First-principles data

Crystal & Space group & Case & Theory & Remark & Result & expt. \\
\hline
Na2VF6 & P-3m1 & - & PBE+D3(BJ) & doubtful: the average over energy may be far from the value at the Fermi level itself, and can even change the other way & density of states within about 0.2 eV of the Fermi level 0.654 states/eV per atom & - \\
CoFe & R-3m & started as R-3m & PBEsol & - & net moment 2.08 μB/atom & CoFe (Pm-3m): saturation moment per atom = 2.5 μB (0 K) \\
MnFePt6 & P4/mmm & - & PBEsol & - & density of states within about 0.2 eV of the Fermi level 0.828 states/eV per atom; spin polarisation near the Fermi level 0.19 %; largest spin moment on one atom 3.700 μB & - \\
AlSb & F-43m & -3% biaxial strain in the (001) plane & SevenNet-l3i5+D3(BJ) (machine-learned potential) & - & energy relative to the unstrained cell 8.093 meV/atom; mean in-plane stress, positive in tension -1.486 GPa & - \\
Cd$_3$F$_2$Br$_4$ & I4/mmm, #139 & - & PET-MAD-S 1.6 (machine-learned potential) & - & bulk modulus 31 GPa & - \\
BiCl$_3$ & - & 2D sheet, biaxially strained in plane by -1.2% & HSE06@PBE & - & electron affinity 3.93 eV & - \\
2H delafossite GaCuO$_2$ & - & - & PBE & - & density 6.000 g/cm³; mean distance to the nearest neighbour 1.910 Å; lattice constant a 3.022 Å; lattice constant c 11.57 Å; shortest distance from Cu to another atom 1.873 Å & GaCuO2 (R-3m): density = 6.034 g/cm³ (X-ray) \\
LiNbO3-type TaLiO$_3$ & - & - & PBEsol & without LO-TO splitting & top optical phonon 906 cm-1 & - \\
Pb$_5$C$_3$Ge$_2$ & R3m, #160 & - & PBE & - & energy of formation 1.06 eV/atom & - \\
HgSO$_4$ & F$\bar{4}$3m, #216 & under 2 GPa pressure & PBEsol & - & mean electron mass 0.45 m_e & - \\
Sn$_3$Ge$_7$C$_2$ & Cm, #8 & - & PET-OMAD-S (machine-learned potential) & - & energy of formation 0.43 eV/atom & - \\
InB$_2$AlN$_4$ & P3m1, #156 & - & MACE-MPA-0 (machine-learned potential) & - & volume 9.3 Å³/atom & - \\
SnTi$_2$Ba$_3$O$_9$ & Pmm2, #25 & uniaxially strained by +1.6% along [100] & PBE & - & energy relative to the unstrained cell 2.034 meV/atom; uniaxial stress, positive in tension 3.026 GPa & - \\
Fe$_3$TeO$_6$ & R3, #146 & - & PET-OMat-S (machine-learned potential) & - & lowest optical phonon at the zone centre (negative if imaginary) 141.4 cm⁻¹ & - \\
HgCdCl$_4$ & P$\bar{4}$m2, #115 & - & PBE+D3(BJ) & - & calculated band gap 1.90 eV & - \\
Ti3ZrO8 & Pm & on the lattice of Ti3GeO8 & GLLB-SC & - & calculated smallest direct gap 5.697 eV & - \\
SnHfSrBaO$_6$ & F$\bar{4}$3m, #216 & uniaxially strained by +0.75% along [110] & PET-OMat-S (machine-learned potential) & - & volume 14.4 Å³/atom & - \\
Cd$_5$S$_2$SeTe$_2$ & R3m, #160 & - & MACE-MPA-0 (machine-learned potential) & - & volume 31.2 Å³/atom & - \\
K4Cr2O5 & C2/c & - & r2SCAN & - & largest spin moment on one atom 2.620 μB & - \\
WTi & Cmmm, #65 & uniaxially strained by +3% along [010] & r2SCAN & without LO-TO splitting & top optical phonon 237 cm-1 & - \\
PbSn2SSe2 & P-3m1 & -1.2% biaxial strain in the (11-20) plane & optB86b-vdW & - & volume 26.4 Å³/atom & - \\
Sn$_3$TiS$_4$Se$_4$ & P3m1, #156 & - & PET-OMAD-S+D3(BJ) (machine-learned potential) & without LO-TO splitting & top optical phonon 346 cm-1 & - \\
Pd$_2$Te$_2$SeS & Pm, #6 & - & r2SCAN & - & density of states within about 0.2 eV of the Fermi level 0.384 states/eV per atom & - \\
Ti & Im-3m & - & MACE-MPA-0 (machine-learned potential) & doubtful: the cell is unstable against strain in DFT & elastic constant C11 71.16 GPa; elastic constant C12 94.94 GPa; elastic constant C44 31.87 GPa & - \\
AlScO$_3$ & C2/m, #12 & biaxially strained by -2.25% in the (001) plane & PBEsol & - & calculated smallest direct gap 3.890 eV & - \\
CsCl-type AlRu & - & biaxially strained by -0.75% in the (111) plane & AM05 & - & volume 13.0 Å³/atom & unstrained AlRu (Pm-3m): volume = 13.39 Å³/atom (diffraction) \\
AlGaInAs$_3$ & Fdd2, #43 & - & PBEsol & - & density 4.921 g/cm³; mean distance to the nearest neighbour 2.485 Å; lattice constant a 8.219 Å; lattice constant b 24.66 Å; lattice constant c 11.62 Å & - \\
Mg8S7Se & P3m1 & -1% uniaxial strain along [0001] & PBEsol & - & mean electron mass 0.25 m_e & - \\
PbO & - & 2D sheet, biaxially strained in plane by +0.5% & TPSS & - & energy relative to the unstrained cell 0.228 meV/atom; mean in-plane stress, positive in tension 0.282 N/m & - \\
Zn2Sc2S5 & P-3m1 & - & vdW-DF-C09 & - & hole mass (harmonic mean over directions) 0.982 m_e; shear modulus (Hill average) 35.44 GPa; Young's modulus (Hill average) 89.03 GPa; elastic constant C11 147.8 GPa; elastic constant C12 43.82 GPa & - \\
SiGe & P3m1, #156 & - & LDA & - & bulk modulus 86 GPa & - \\
Ru$_3$ZrC & Pm$\bar{3}$m, #221 & under +3% shear between [001] and [110] & PBE & - & density of states within about 0.2 eV of the Fermi level 0.312 states/eV per atom; energy relative to the unstrained cell 5.336 meV/atom; shear stress 4.187 GPa & - \\